{"formula": "SiWO5", "sg": "Pm", "case": "+1.5% biaxial strain in the (001) plane", "xc": "GGA-PBEsol", "volume per atom [Å3/atom]": 13.9}
{"formula": "TiO2 (titanium dioxide)", "sg": "No. 154", "case": "under biaxial strain of +0.75% in the (0001) plane", "observed": "unstrained TiO2 (P42/mnm): volume = 10.41 Å³/atom (diffraction)", "xc": "rigid-ion Morse (force field)", "volume per atom [Å3/atom]": 19.3}
{"formula": "KNaGeF6", "sg": "No. 216", "case": "under biaxial strain of -1% in the (001) plane", "xc": "PET-MAD-S 1.6+D3(BJ) (machine-learned potential)", "volume per atom [Å3/atom]": 14.3}
{"formula": "Pt2Ge", "sg": "No. 194", "case": "pressure: 10 GPa", "xc": "GGA-PBE", "volume per atom [Å3/atom]": 15.1}
{"formula": "Hf3Si3As8", "sg": "No. 5", "xc": "PET-OMat-S+D3(BJ) (machine-learned potential)", "volume per atom [Å3/atom]": 21.7}
{"formula": "NiSi (nickel monosilicide)", "sg": "No. 59", "case": "under biaxial strain of -2.4% in the (100) plane", "observed": "unstrained NiSi (Pnma): volume = 12.10 Å³/atom (diffraction)", "xc": "PET-MAD-S 1.6 (machine-learned potential)", "volume per atom [Å3/atom]": 11.3}
{"formula": "GeSi2", "sg": "C2/m", "case": "-3% uniaxial strain along [100]", "xc": "GFN1-xTB (tight binding)", "volume per atom [Å3/atom]": 22.5}
{"formula": "Sc2In2As3N", "sg": "No. 139", "xc": "r²SCAN", "volume per atom [Å3/atom]": 19.8}